formula	space group	case	functional	remark	calculated band-gap energy [eV]	expt.
K4Ca2Cd2BiSb3	Fmm2	-	HSE	-	1.10	-
LaPt4Zn	F-43m	-	HISS	-	0.00	-
4H-SiC	-	(10-10) biaxial strain, ε∥ = +3%, ε⊥ = 0	MN12-SX	-	2.95	unstrained SiC (4H, P63mc): band gap = 3.3 eV (indirect)
Cu2TeBr6	R-3	-	M05	-	3.54	-
Mg2Hg4STe5	P3m1	-	PBE0	-	0.45	-
hexagonal Al4SiC4	-	+2% strain applied along the [1-100] axis	PBE0	-	2.50	unstrained Al4SiC4 (hexagonal wurtzite-type Al4SiC4, P63mc): band gap = 2.5 eV (phase modulated spectroscopic ellipsometry)
MgZnSSe	P-4m2	under biaxial strain of +1% in the (001) plane	HSE	-	3.21	-
CdZn4Se2Te3	R3m	-	DFT-LDA	doubtful: the gap is so narrow that the bands may be crossed or inverted	0.04	-
Mg2CdZnS4	I-42m	-	GGA-PBEsol	-	2.28	-
Ta2RuAl	Immm	-	r²SCAN	-	0.00	-
SrCuPb	I41md	lattice fixed to that of SrCuGe	AM05	-	0.00	-
Ca4Pd4ZnHg	C2/m	-	HSE	-	0.00	-
alpha-BeI2	Ibam	-	r²SCAN+rVV10	-	4.21	-
Na2SrOsO6	Fm-3m	-	WC	-	0.80	-
NbPt2	Immm	+2% strain applied along the [010] axis	HSE	-	0.00	-
KSnBr3	R3c	-	GGA-PBEsol	-	1.30	-